DFT results

compound, symmetry, method, remark, volume [Å³/atom], experiment
FeZn intermetallic, "P4/mmm, #123", r2SCAN, -, 12.5, -
ordered CaS0.8Se0.2, "C2/m, #12", HSE06, -, 23.8, -
Sr2Ag2ZrS5 (strontium silver zirconium sulfide), "C2/m, #12", optB88-vdW, -, 22.9, -
ordered Mg0.4Cd0.4Hg0.2Te, "Imm2, #44", PET-MAD-S 1.6 (machine-learned potential), -, 34.6, -
zirconia, "Pnma, #62", r2SCAN, -, 14.4, "ZrO2 (P21/c): volume = 11.73 Å³/atom (298 K, diffraction)"
Ti5Mn4Fe intermetallic, "P4/mmm, #123", r2SCAN, doubtful, 13.6, -
PoSe3, Im-3m, PET-MAD-S 1.6 (machine-learned potential), -, 26.0, -
V5Al, Cmmm, HSEsol, -, 13.1, -